DFT results

KS2Sb (Cc); HSE06+D3; mean atomic volume 26.1 A^3/atom
BeBr4Pd (C2/c); HSE06+D3; mean atomic volume 25.5 A^3/atom
B2PV5 (I4/mcm); PBE; mean atomic volume 10.9 A^3/atom
AsBaGeIr2 (I4mm); r²SCAN; mean atomic volume 21.7 A^3/atom
CeCl6Cs2K (Fm-3m); r²SCAN; mean atomic volume 37.2 A^3/atom
In5P3Te3 (Pmm2); r2SCAN+rVV10; mean atomic volume 29.9 A^3/atom
ErLiS2 (P63mc); rev-vdW-DF2; mean atomic volume 19.7 A^3/atom
PbAuF8 (P-1); HSE06; mean atomic volume 16.6 A^3/atom
K2LiO4V (I-4); r²SCAN; mean atomic volume 15.0 A^3/atom [expt.: K2LiO4V (C2/m): volume = 15.24 Å³/atom (diffraction)]
EuRh2Sb (Cmcm); r²SCAN; mean atomic volume 19.9 A^3/atom
NaFeAs (P4/nmm); PBEsol; mean atomic volume 17.2 A^3/atom
F6K2LiY (Fm-3m); r²SCAN; mean atomic volume 14.7 A^3/atom
cubic PbZrO3 (Pm-3m); r²SCAN; mean atomic volume 14.4 A^3/atom [expt.: PbZrO3 (Pbam): volume = 14.25 Å³/atom (300 K, diffraction)]
Ba2MnUO6 (Fm-3m); r²SCAN; mean atomic volume 15.1 A^3/atom
Cl3NY2 (C2/c); PBE; mean atomic volume 22.3 A^3/atom [expt.: Cl3NY2 (C2/m): volume = 21.86 Å³/atom (diffraction)]
BeGeMn (P63/mmc); r²SCAN; mean atomic volume 12.8 A^3/atom